Simulation summary

Ca2YBiO6 [R3] was studied in r²SCAN, where its average volume per atom equals 14 Å³ per atom.
Within r²SCAN+U, thortveitite-type Ni2As2O7 is found to have an average volume per atom of 12 Å³ per atom. Measurements on Ni2As2O7 (P1) find a volume of 11.44 Å³/atom (295 K, diffraction).
Within r²SCAN, In4La [Cmmm] is found to have an average volume per atom of 27 Å³ per atom.
orthorhombic VGdO3 was studied in r²SCAN+U, where its average volume per atom equals 12 Å³ per atom.
V5GeSi2 [Fmmm] was studied in r²SCAN, where its average volume per atom equals 13 Å³ per atom.
Al31MnO48 [P1] was studied in r²SCAN, where its average volume per atom equals 9 Å³ per atom.
ordered ZnSn0.5Si0.5As2 [I-4] was studied in HSEsol, where its average volume per atom equals 23 Å³ per atom.
Pd5TbGe [P4/mmm] was studied in r²SCAN, where its average volume per atom equals 17 Å³ per atom.
Al2MgO4 spinel was studied in r²SCAN, where its average volume per atom equals 9 Å³ per atom. As measured, it has a volume of 9.45 Å³/atom (diffraction).
SnCo2As [P21/c] was studied in r²SCAN+rVV10, where its average volume per atom equals 14 Å³ per atom.
Within r²SCAN, ThP [Fm-3m] is found to have an average volume per atom of 25 Å³ per atom. Experiment gives it a volume of 24.80 Å³/atom (diffraction).
Within r²SCAN+rVV10, NbBi24As7S48 [P1] is found to have an average volume per atom of 26 Å³ per atom.